With r²SCAN, we obtain for ScBiO₃ (space group Cc) (+3% biaxial strain in the (100) plane) a lowest optical phonon frequency at Γ (imaginary shown as negative) of 52.68 cm-1, an average high-frequency dielectric constant of 5.111 and a static refractive index n(0) averaged over directions of 2.261.
With PBEsol, we obtain for Mg₃Hg₄S₅Se₂ (space group R3m) a lowest optical phonon frequency at Γ (imaginary shown as negative) of 16.95 cm-1, an average lattice thermal conductivity at 300 K of 2.083 W/(m·K), a κ_lat ⊥ c at 300 K of 2.636 W/(m·K) and an average κ_L at 300 K (isotopically pure) of 2.119 W/(m·K).
With r²SCAN, we obtain for BiCuSeO (space group P4/nmm) (at 3 GPa) a lowest optical phonon frequency at Γ (imaginary shown as negative) of 52.25 cm-1.
Calculations on K2Ba2BiSb (space group P-4m2) with PET-MAD-S 1.6 (machine-learned potential) yield a lowest optical phonon frequency at Γ (imaginary shown as negative) of 30.24 cm-1.
Calculations on Ni₃AuIn₄ (space group Im-3m) with HSE06 yield a lowest optical phonon frequency at Γ (imaginary shown as negative) of 20.80 cm-1.
Calculations on Cs3Ag3As2 (space group R-3m) (on the lattice of Cs3Ag3P2) with r²SCAN yield a lowest optical phonon frequency at Γ (imaginary shown as negative) of 44.64 cm-1, an average high-frequency dielectric constant of 6.517 and a static refractive index n(0) averaged over directions of 2.553.
Calculations on La3Y3Bi3Te2Se (space group Cm) (at 3 GPa) with PBEsol yield a lowest optical phonon frequency at Γ (imaginary shown as negative) of 46.83 cm-1.
With r²SCAN, we obtain for ordered K₀.₅Rb₀.₅AgO₂ (space group Amm2) (at 2.5 GPa) a lowest optical phonon frequency at Γ (imaginary shown as negative) of 40.61 cm-1, an average high-frequency dielectric constant of 4.193 and a static refractive index n(0) averaged over directions of 2.048.
Calculations on LuVS4 (space group C2/c) (on the lattice of LuNbS4) with PBEsol yield a lowest optical phonon frequency at Γ (imaginary shown as negative) of 26.44 cm-1.
Calculations on Nb₆WPt (space group I4/mmm) with HSE06 yield a lowest optical phonon frequency at Γ (imaginary shown as negative) of 106.5 cm-1.
Calculations on MgLu₂GeO₆ (space group R3) (+2.4% biaxial strain in the (0001) plane) with r²SCAN yield a lowest optical phonon frequency at Γ (imaginary shown as negative) of 115.9 cm-1, an average high-frequency dielectric constant of 3.898, a static refractive index n(0) averaged over directions of 1.974 and an extraordinary minus ordinary refractive index of -0.057.
When unstrained SiC (F-43m) is measured, the electronic permittivity is 6.52. When unstrained SiC (hexagonal, P63mc) is measured, the refractive index is 2.68 (single crystal, at 495.9 nm, 298 K). Calculations on 8H-SiC (space group P63mc) (+1.5% uniaxial strain along [1-100]) with PBEsol yield a lowest optical phonon frequency at Γ (imaginary shown as negative) of 108.4 cm-1, an average high-frequency dielectric constant of 7.193 and a static refractive index n(0) averaged over directions of 2.682.
Calculations on Ba₂VO₄ (space group I4/mmm) (+3% biaxial strain in the (100) plane) with r²SCAN yield a lowest optical phonon frequency at Γ (imaginary shown as negative) of -194.5 cm-1.
Calculations on Ga₅N₄Sb (space group Imm2) with PET-MAD-S 1.6 (machine-learned potential) yield a lowest optical phonon frequency at Γ (imaginary shown as negative) of 75.05 cm-1.
Calculations on W₂Ru₃Ir₃ (space group Amm2) with PBEsol yield a lowest optical phonon frequency at Γ (imaginary shown as negative) of 111.8 cm-1, an electron-phonon coupling constant λ of 0.262 and a conduction-electron mean free path at 300 K of 11.78 nm.
With PBEsol, we obtain for ordered Ni₂Ge₀.₅Si₀.₅ (space group P4/mmm) a lowest optical phonon frequency at Γ (imaginary shown as negative) of 146.8 cm-1.
Calculations on Zr₂Ga (space group I4/mcm) with HSE06 yield a lowest optical phonon frequency at Γ (imaginary shown as negative) of 88.79 cm-1.
With LDA, we obtain for K₂TlCl₃ (space group Immm) (+1.5% biaxial strain in the (100) plane, other dimensions held) a lowest optical phonon frequency at Γ (imaginary shown as negative) of 52.74 cm-1.
Calculations on ZnMoO₄ (space group P2/c) with HSE06 yield a lowest optical phonon frequency at Γ (imaginary shown as negative) of 81.08 cm-1.
With HSE06, we obtain for Al₃B₂As₅ (space group Imm2) (+3% biaxial strain in the (100) plane, other dimensions held) a lowest optical phonon frequency at Γ (imaginary shown as negative) of 85.08 cm-1.
Calculations on AuGaSSe (space group I2₁2₁2₁) (on the lattice of AgGaSSe) with r²SCAN yield a lowest optical phonon frequency at Γ (imaginary shown as negative) of -37.53 cm-1.
Calculations on FeNbF₆ (space group Fm-3m) (-0.5% biaxial strain in the (001) plane) with PET-OMat-S (machine-learned potential) yield a lowest optical phonon frequency at Γ (imaginary shown as negative) of 27.06 cm-1.
With PBEsol, we obtain for BaSrPdMg (space group R3m) a lowest optical phonon frequency at Γ (imaginary shown as negative) of 57.41 cm-1, a phonon-limited basal-plane resistivity at 300 K of 42.65 micro-ohm cm, a ρ_c (phonon-limited, 300 K) of 45.46 micro-ohm cm, an electron-phonon coupling constant λ of 0.249 and a conduction-electron mean free path at 300 K of 8.711 nm.
Calculations on LaPtNi (space group Imma) with PBEsol yield a lowest optical phonon frequency at Γ (imaginary shown as negative) of 71.58 cm-1, an electron-phonon coupling constant λ of 0.227 and a conduction-electron mean free path at 300 K of 7.111 nm.
With PBEsol, we obtain for LaAuGa₆ (space group P4/mmm) (-1% biaxial strain in the (100) plane) a lowest optical phonon frequency at Γ (imaginary shown as negative) of 43.87 cm-1.
With PBEsol, we obtain for Pb5S2Se2Te (space group R3m) (+1% uniaxial strain along [0001]) a lowest optical phonon frequency at Γ (imaginary shown as negative) of 30.76 cm-1.
Calculations on BaIr₂As₂ (space group I4/mmm) with r²SCAN yield a lowest optical phonon frequency at Γ (imaginary shown as negative) of 76.15 cm-1.
Calculations on HfNb5 (space group Cmmm) (on the lattice of TaNb5) with PET-OMat-S (machine-learned potential) yield a lowest optical phonon frequency at Γ (imaginary shown as negative) of 101.0 cm-1.
With r²SCAN, we obtain for K₂CdSnBi₂ (space group P3m1) a lowest optical phonon frequency at Γ (imaginary shown as negative) of 17.87 cm-1.
When unstrained MgSe (phase not stated) is measured, the refractive index is 2.42 (at 589 nm). When unstrained MgSe (rock-salt, Fm-3m) is measured, the electronic permittivity is 5.95. Calculations on MgSe (space group P4₂/mnm) (+0.8% biaxial strain in the (100) plane) with PBEsol yield a lowest optical phonon frequency at Γ (imaginary shown as negative) of 24.97 cm-1, an average high-frequency dielectric constant of 4.542 and a static refractive index n(0) averaged over directions of 2.131.
With PET-MAD-S 1.6 (machine-learned potential), we obtain for Sc₃AgZn₃Si₂ (space group P-62m) a lowest optical phonon frequency at Γ (imaginary shown as negative) of 110.7 cm-1.
With optPBE-vdW, we obtain for Y2PdAg (space group P4/mmm) (+2% biaxial strain in the (110) plane) a lowest optical phonon frequency at Γ (imaginary shown as negative) of 67.22 cm-1.